{"formula": "orthorhombic magnesium tin nitride(100) surface", "case": "11.8 Å film", "xc": "HSE", "theoretical direct band gap [eV]": 1.312, "experiment": "bulk MgSnN2 (alloy, Fm-3m): band gap = 2.3 eV"}
{"formula": "Cd3ZnTe4", "sg": "Pmc2_1, orthorhombic", "xc": "HSE", "theoretical direct band gap [eV]": 1.629}
{"formula": "In3Ga3SSe5", "sg": "Cm", "xc": "mBEEF", "theoretical direct band gap [eV]": 1.287}
{"formula": "Ba5Bi2O2(001) surface", "sg": "C2/m, monoclinic", "case": "15.5 Å film", "xc": "HSE12", "theoretical direct band gap [eV]": 1.520}